Calculated properties

Ni2B6O11 (C2, monoclinic) / r2SCAN+U / E_form: -2.33 eV/atom
β-GaO(OH) / r²SCAN / E_form: -1.71 eV/atom; vs measured: GaO(OH) (Pnma): formation enthalpy = -705.1 kJ/mol (powder, from solubility measurements and heat-capacity entropy)
LaMnON (R-3m, rhombohedral) / r²SCAN / E_form: -1.91 eV/atom
Cs4NiO5 (P-1, triclinic) / r2SCAN+U / E_form: -1.21 eV/atom
Sr3Ga5 (P-62m, hexagonal) / r²SCAN / E_form: -0.41 eV/atom
FeGa2 (I4/mmm, tetragonal) / r²SCAN / E_form: -0.05 eV/atom
NaLu2HF6 (I-4, tetragonal) / HSE06 / E_form: -3.42 eV/atom
NiNb3N2 (P-6m2, hexagonal) / r²SCAN / E_form: -0.72 eV/atom
CsCl2 (R-3m, rhombohedral) / PBE / E_form: -1.38 eV/atom
GdMg4Rh5 (P4/m) / r²SCAN / E_form: -0.54 eV/atom
Pr4Be3Si3B6 (Amm2, orthorhombic) / PBE / E_form: -0.53 eV/atom
ScWOs2B2 (P-62m, hexagonal) / r²SCAN / E_form: -0.58 eV/atom
LiBaP (P6_3/mmc, hexagonal) / r²SCAN / E_form: -1.11 eV/atom
Cs2Hg6Te7 (P4_2nm, tetragonal), nonmagnetic calculation / r2SCAN+rVV10 / E_form: -0.44 eV/atom
ordered RbMgAs0.5P0.5 (P4mm, tetragonal) / r2SCAN+rVV10 / E_form: -0.81 eV/atom
ordered SrZr0.5Ti0.5Se3 (P2_1/m, monoclinic) / r2SCAN+D3 / E_form: -1.80 eV/atom
IrCuGe4 (I4/mcm) / r²SCAN / E_form: 0.09 eV/atom
K2Eu(CO3)2 (R-3m, rhombohedral) / r²SCAN / E_form: -2.12 eV/atom
Hg2ReO4(OH) (P-1) / r²SCAN / E_form: -1.19 eV/atom
Co2AsO3Cl (Ama2, orthorhombic) / r2SCAN+U / E_form: -1.25 eV/atom
defect chalcopyrite ZnGa2Se4 (I-4) / rev-vdW-DF2 / E_form: -0.62 eV/atom
ZrTiO4 (C2/m) / HSE06 / E_form: -3.38 eV/atom; vs measured: ZrTiO4 (Pbcn): formation enthalpy = -2024.1 kJ/mol (298 K)
Ca(OH)Cl (P6_3mc, hexagonal) / vdW-DF-cx / E_form: -2.25 eV/atom
T2-MgAl2C2 / HSE06 / E_form: -0.14 eV/atom
BaRuSbF (P4/mmm) / r²SCAN / E_form: -1.91 eV/atom
Ba3Mn2O8 (R-3m, rhombohedral) / r²SCAN / E_form: -2.56 eV/atom
Mn2UO6 (C2/m, monoclinic) / r2SCAN+U / E_form: -2.51 eV/atom
BaCuGe2O6 (Ama2) / r²SCAN / E_form: -1.90 eV/atom
Pb2HgF6 (P-62c, hexagonal) / r2SCAN+rVV10 / E_form: -2.28 eV/atom
NaOH·3H2O (P21) / r2SCAN+rVV10 / E_form: -1.18 eV/atom
NaNb3O8 (Ibam, orthorhombic) / r²SCAN / E_form: -2.83 eV/atom
Ni2CuZn (P4/mmm) / r²SCAN / E_form: -0.09 eV/atom